| Formula | Space group | Case | measured | Method | Remark | Result |
|---|---|---|---|---|---|---|
| CaLaN<sub>4</sub> (calcium lanthanum nitride) | C2 | - | - | DFT-LDA | doubtful: it includes the strain energy of another functional's geometry | formation energy -1.04 eV per atom |
| lead(II) telluride (PbTe) | P6<sub>3</sub>/mmc | +0.8% [11-20] uniaxial strain | unstrained PbTe (cubic, Fm-3m): density = 8219 kg/m³ (300 K) | HSE06 hybrid DFT | - | lattice constant a 4.531 Å; lattice constant c 7.897 Å; density 7.877 g/cm³; mean distance to the nearest neighbour 3.281 Å; shortest distance from Te to its first shell of neighbours 3.281 Å; longest distance from Te to its first shell of neighbours 3.284 Å |
| manganese thiogallate (MnGa<sub>2</sub>S<sub>4</sub>) | I-4 | - | - | rVV10+U | - | magnetic moment 0.71 μB per atom |
| Ca2Co3Au | R-3m | +2% biaxial strain in the (10-10) plane | - | TM | - | magnetic moment 0.64 μB per atom |
| CoNiZn2 | P4/mmm | - | - | PET-OMat-S (machine-learned potential) | - | formation energy -0.12 eV per atom |
| ScGe2SbSe4S | Cm | - | - | HSE06 hybrid DFT | - | mean distance from Se to its 4 nearest neighbours 2.773 Å; mean distance from S to its 4 nearest neighbours 2.656 Å |
| GeSi2 | I41/amd | -2% uniaxial strain along [100] | - | DFT (PBEsol) | - | lowest optical phonon at the zone centre (negative if imaginary) 89.87 cm⁻¹; mean lattice thermal conductivity at 300 K 55.32 W/(m K); lattice thermal conductivity across the c axis at 300 K 60.92 W/(m K); mean lattice thermal conductivity at 300 K with a single isotope of each element 63.23 W/(m K) |
| MgScSn<sub>2</sub> intermetallic | P4/mmm | - | - | HSE06 hybrid DFT | - | density of states within about 0.2 eV of the Fermi level 0.458 states/eV per atom |
| LiVF<sub>6</sub> (lithium vanadium fluoride) | C2/m | +1.2% [001] uniaxial strain | - | r2SCAN+D3(BJ) | - | computed band gap 3.42 eV |
| V<sub>2</sub>RhC (vanadium rhodium carbide) | P6<sub>3</sub>/mmc | - | - | HSE06 hybrid DFT | doubtful: it includes the strain energy of another functional's geometry | formation energy -0.62 eV per atom |
| Ti<sub>2</sub>Ge (titanium germanide) | P6<sub>3</sub>/mmc | fixed Ti<sub>2</sub>Sn cell | - | DFT (PBEsol) | without LO-TO splitting | highest zone-center phonon 250 cm⁻¹ |
| ordered CuS<sub>0.5</sub>Te<sub>0.5</sub> | R3m | - | - | PET-MAD-S 1.6 (machine-learned potential) | - | bulk modulus 74 GPa |
| Cd<sub>3</sub>SeTe<sub>2</sub> | P-4m2 | - | - | r2SCAN meta-GGA | - | computed smallest direct gap 0.977 eV |
| MgHg<sub>2</sub>Cl<sub>6</sub> (magnesium mercury chloride) | C2/m | - | - | TASK | - | electron effective mass 0.69 electron masses |
| ordered ReS0.75Se1.25 | P3m1 | - | - | r2SCAN+rVV10+SOC | - | formation energy -0.22 eV per atom |
| VCr<sub>3</sub>B<sub>2</sub> (vanadium chromium boride) | Fmm2 | -0.8% [001] uniaxial strain | - | vdW-DF3-opt2 | - | volume 9.5 Å³ per atom |
| ordered BaZn<sub>0.75</sub>Cd<sub>0.25</sub>Sn | Imm2 | - | - | HSE06 hybrid DFT | doubtful: the cell and its end members may not have kept one structure | energy of mixing from BaZnSn and BaCdSn in the P63/mmc structure 4.878 meV/atom |
| Sc2GaAlN4 | P2/m | +2% uniaxial strain along [100], other dimensions held | - | r2SCAN meta-GGA | - | mean distance to the nearest neighbour 2.146 Å; shortest distance from Sc to its first shell of neighbours 2.209 Å; longest distance from Sc to its first shell of neighbours 2.264 Å |
| BaZnO2 | P3121 | - | - | PBEsol0 | - | computed smallest direct gap 4.740 eV |
| Sc<sub>2</sub>AlTl intermetallic | Fm-3m | - | - | MS0 | - | volume 21.4 Å³ per atom |
| rocksalt scandium monosulfide | - | - | volume = 17.23 Å³/atom (diffraction) | HSE06 hybrid DFT | - | volume 17.4 Å³ per atom |
| calcite calcium carbonate | R-3c | - | - | DD-PBE0 | - | computed band gap 9.09 eV |
| Ca2SnPtO6 | C2/m | - | - | r2SCAN+rVV10 | doubtful: it includes the strain energy of another functional's geometry | energy of mixing from CaPtO3 and CaSnO3 in the Cmcm structure 10.61 meV/atom |
| L12 VRh<sub>3</sub> | - | +1.2% [001] uniaxial strain | - | HISS | - | lowest optical phonon at the zone centre (negative if imaginary) 124.9 cm⁻¹ |
| MgAlGaO<sub>4</sub> (magnesium aluminum gallium oxide) | Imma | - | - | B1WC | - | volume 9.8 Å³ per atom |
| HfPtNi<sub>2</sub> intermetallic | P4/mmm | - | - | DFT (PBEsol) | - | lowest optical phonon at the zone centre (negative if imaginary) 113.2 cm⁻¹ |
| ordered Mg<sub>0.25</sub>Cd<sub>0.75</sub>S<sub>0.5</sub>Te<sub>0.5</sub> | Pm | fixed MgZn<sub>3</sub>S<sub>2</sub>Te<sub>2</sub> cell | - | HISS+SOC | - | computed band gap 2.17 eV |
| Mg<sub>2</sub>SnPbPAs<sub>3</sub> | P1 | - | - | HISS | - | volume 27.2 Å³ per atom |
| Mg<sub>3</sub>Cd<sub>2</sub>HgSe<sub>6</sub> (magnesium cadmium mercury selenide) | P3m1 | - | - | HSE06 hybrid DFT | - | computed smallest direct gap 1.494 eV |
| BaMgS2 | Pmmn | - | - | DFT (PBEsol) | - | static dielectric constant 14.1 |
| Sm3YO4Br4 | I4mm | - | - | DFT (PBEsol) | - | volume 20.4 Å³ per atom |
| In<sub>3</sub>NbS<sub>4</sub> (indium niobium sulfide) | I-43m | - | - | DFT (PBEsol) | - | hole mass (harmonic mean over directions) 1.162 m_e; elastic constant C11 56.08 GPa; elastic constant C12 11.61 GPa; elastic constant C44 -1.45 GPa |